DFT results

crystal, symmetry, system, functional, remark, result, measured
Cs2LiNF6, Fm-3m, at p = 9 GPa, r2SCAN meta-GGA, doubtful, hole effective mass mh* harmonically averaged over directions 4.371 m_e, -
ZnAg2Mn2O6, R-3, -, PET-OMat-S (machine-learned potential), -, average volume per atom 12.1 Å³ per atom, -
Na3SbO4, I-43m, -, GGA-PBEsol, -, hole effective mass mh* harmonically averaged over directions 2.220 m_e, -
15R-ZnS, -, uniaxial strain ∥ [0001]: +0.75%, Stillinger-Weber (force field), -, average volume per atom 19.8 Å³ per atom, "unstrained ZnS (15-layer polytype, R3m): volume 19.85 Å³/atom (diffraction)"
AgCu2Al, P4/mmm, -, MACE-MPA-0 (machine-learned potential), -, average volume per atom 14.0 Å³ per atom, -
wurtzite-derived orthorhombic ZnSnN2, Pna21, -, r²SCAN+D3(BJ), -, calculated band-gap energy 0.57 eV, -
Cr3Cu, Cmmm, -, AM05, -, average volume per atom 11.1 Å³ per atom, -
InAl3N2P2, P3m1, -, PET-MAD-S 1.6 (machine-learned potential), -, elastic constant C44 51.99 GPa; Poisson's ratio νH in the Hill approximation 0.279; Vickers hardness HV from an empirical formula 8.522 GPa; vL (polycrystal) 7.145 km s⁻¹; transverse acoustic velocity vT in polycrystalline form 3.958 km s⁻¹; θD from the mean sound velocity 516.0 K, -